Computed values

PbSr3Se4 [Pmmm] was studied in rev-vdW-DF2, where its mean atomic volume equals 30.2 Å^3/atom.

B4AsP3 [Cm] was studied in optB86b-vdW, where its mean atomic volume equals 12.2 Å^3/atom.

Within DFT (LDA), BiScRa2O6 [Fm-3m] is found to have a mean atomic volume of 14.8 Å^3/atom.

Within DFT (r2SCAN), ordered Zr0.5Ti1.5Ge [I4mm] is found to have a mean atomic volume of 17.2 Å^3/atom.

Within AM05, ordered Rb0.75K0.25H [Cmmm] is found to have a mean atomic volume of 26.3 Å^3/atom.

B4PN3 [Imm2] was studied in GFN1-xTB (tight binding), where its mean atomic volume equals 10.6 Å^3/atom.

Within OFR2, NiRbSe2 [I-4m2] is found to have a mean atomic volume of 24.6 Å^3/atom.

Within hybrid DFT (HSE06), Ta5Ru [C2/m] (-1.5% uniaxial strain along [010]) is found to have a mean atomic volume of 17.0 Å^3/atom.

Within SevenNet-0 (machine-learned potential), TiCaBaSe4 [P4/nbm] is found to have a mean atomic volume of 35.1 Å^3/atom.

ZrSnBr6 [R-3] was studied in AM05, where its mean atomic volume equals 33.3 Å^3/atom.

Within DFT (r2SCAN), AuCuSi [F-43m] is found to have a mean atomic volume of 15.8 Å^3/atom.

cubic perovskite calcium stannate was studied in optB88-vdW, where its mean atomic volume equals 13.4 Å^3/atom. Experimentally, it has a volume of 10.97 Å³/atom (diffraction).

Within DFT (LDA), Ca6Se5 [C2/m] is found to have a mean atomic volume of 26.4 Å^3/atom.

Within hybrid DFT (HSE06), 8H-SiC [P63mc] is found to have a mean atomic volume of 10.3 Å^3/atom. Measurements on it find a volume of 10.34 Å³/atom (8-layer polytype, diffraction).

Cd4MgSSe4 [R3m] was studied in DFT (PBEsol), where its mean atomic volume equals 27.0 Å^3/atom.

Mo2Zn2C [P63/mmc] was studied in PET-OMAD-S (machine-learned potential), where its mean atomic volume equals 14.0 Å^3/atom.

Within DFT (PBEsol), TiZrHf2N4 [Cmmm] is found to have a mean atomic volume of 11.0 Å^3/atom.

Within DFT (PBEsol), LaYGaIn [F-43m] is found to have a mean atomic volume of 25.7 Å^3/atom.

Hg6S2Te3Se [P1] was studied in PET-MAD-S 1.6 (machine-learned potential), where its mean atomic volume equals 31.2 Å^3/atom.

Within DFT (PBEsol), MoYN3 [P2_1/m] is found to have a mean atomic volume of 15.1 Å^3/atom.

Mo3Rh2Ni [P-6m2] was studied in vdW-DF3-opt2, where its mean atomic volume equals 14.1 Å^3/atom.

IrAsTe [Pmn2_1] was studied in DFT (r2SCAN), where its mean atomic volume equals 20.7 Å^3/atom.

Within hybrid DFT (HSE06), Al4RhSrSi2 [P4/mmm] is found to have a mean atomic volume of 18.3 Å^3/atom.

Be3CdS3Se [Pmm2] was studied in DFT (PBEsol), where its mean atomic volume equals 17.2 Å^3/atom.